Computed values

* As1 S1 Sn2 (R$\bar{3}$m): PET-OMat-S (machine-learned potential) (remark: without LO-TO splitting) highest phonon wavenumber at q = 0 (without LO–TO splitting) 158 1/cm
* Al2 As1 Ga3 Sb4 (Imm2), +1.5% uniaxial strain parallel to [010]: PET-OMat-S (machine-learned potential) (remark: without LO-TO splitting) highest phonon wavenumber at q = 0 (without LO–TO splitting) 329 1/cm
* C2 Nb3 V1 Zn2 (P3m1): SevenNet-0 (machine-learned potential) (remark: without LO-TO splitting) highest phonon wavenumber at q = 0 (without LO–TO splitting) 632 1/cm
* monoclinic gallium monotelluride: HSE06+D3(BJ) (remark: without LO-TO splitting) highest phonon wavenumber at q = 0 (without LO–TO splitting) 294 1/cm [observed: highest zone-centre phonon = 284 cm⁻¹ (Raman scattering)]